[PBEsol] Sc3MoN4 (P2/c) (remark: without LO-TO splitting): highest optical phonon frequency at Γ = 636 cm⁻¹
[PBEsol] ZnRu2O6(100) surface (P42/mnm), slab thickness = 9.1 Å: density of states within about 0.2 eV of the Fermi energy = 0.567 states/eV per atom
[LDA] gallium monosulfide (I4/mcm): atomic volume = 19.2 A^3/atom [experiment: GaS (P63/mmc): volume = 21.57 Å³/atom (diffraction)]
[r2SCAN+SOC] Zn3PtSr2Ge4 (P-4m2), Ge_Zn⁰ (5-fold site), 30-atom simulation cell: density of states within about 0.4 eV of the Fermi energy = 0.295 states/eV per atom
[PBEsol+DMFT] MnMg2Se3 (Cm), v_Mn⁰, 30-atom simulation cell (remark: not the ground state): maximum long-time d-shell magnetic moment in the paramagnetic phase = 4.763 Bohr magnetons, max. instantaneous d moment = 4.790 Bohr magnetons
[r2SCAN] ZnRhFeTa (F-43m), Sn_Ta, 1/8 substitution: ΔE_sub = 1.20 eV
[r2SCAN] Pt2Co(001) surface (Cmcm), slab thickness = 9.5 Å: workfunction = 5.23 eV
[mBJ] Ca6CoNiMn2O12 (R32) (remark: not the ground state): magnetization M = 0.50 Bohr magnetons per atom
[r2SCAN] pyrochlore indium pyrosilicate, Fe_In, 1/8 substitution: ΔE_sub = 0.80 eV
[LDA] Sn4Si4C3Ge5 (P1), As_Ge (site 1 of 5), 1/10 substitution (remark: doubtful: it includes the strain energy of another functional's geometry): ΔE_sub = 0.03 eV
[DD-RSH-CAM] fergusonite yttrium orthoniobate, Sc_Nb, 1/4 substitution: calculated HOMO-LUMO gap = 3.853 eV, M_tot per cell = 2 Bohr magnetons, largest atomic spin magnetic moment = 0.862 Bohr magnetons
[HSE06] AgAuLaGe2(100) surface (I-4m2), slab thickness = 6.5 Å: calculated band-gap energy = 0.00 eV
[PBEsol] ordered Cd0.5Hg0.5Se0.25Te0.5S0.25 (Cm): atomic volume = 30.5 A^3/atom
[HISS+SOC] ordered Cs0.4Li0.6Br (C2/m): calculated band-gap energy = 5.92 eV
[r2SCAN] TaTi2(10-11) surface (P6/mmm), slab thickness = 9.1 Å (remark: doubtful: a label or description may not fit the structure that was computed): workfunction = 4.48 eV
[PBEsol] elpasolite caesium sodium bismuth chloride, S_Cl, 1/18 substitution: M_tot per cell = 1 Bohr magnetons, largest atomic spin magnetic moment = 0.655 Bohr magnetons
[PBEsol] In2Rh4LaCa(11-20) surface (P-6m2), slab thickness = 11.3 Å: density of states within about 0.2 eV of the Fermi energy = 0.734 states/eV per atom
[PBEsol] ordered InP0.5Sb0.5 (Pm), Pb_In (site 4 of 6), 1/12 substitution: ΔE_sub = 1.06 eV
[r2SCAN] Ir4Fe3InO14 (R-3m) (remark: not the ground state; doubtful): calculated band-gap energy = 0.00 eV
[HSE06] fluorite-type Sn2Pt, vanadium substituting for platinum, 1/8 substitution: density of states within about 0.4 eV of the Fermi energy = 0.245 states/eV per atom, spin polarization near the Fermi level = 2.43 %, M_tot per cell = 2.525 Bohr magnetons, largest atomic spin magnetic moment = 2.472 Bohr magnetons
[OFR2] ordered InAs0.5Sb0.5 (I-42d), S_As, 1/8 substitution: calculated HOMO-LUMO gap = 0.000 eV
[optB88-vdW] IrZrSi, (100) slab, with a thickness of about 13 Å: density of states within about 0.2 eV of the Fermi energy = 0.668 states/eV per atom
[HSE06] Ca3Ir4Sn4 (I-42m), Sb substituting for Sn, 1 in 12: ΔE_sub = -0.40 eV
[HSE06] VNbO4 (I41/a), (001) surface, 7.6 Å film: magnetization M = 0.33 Bohr magnetons per atom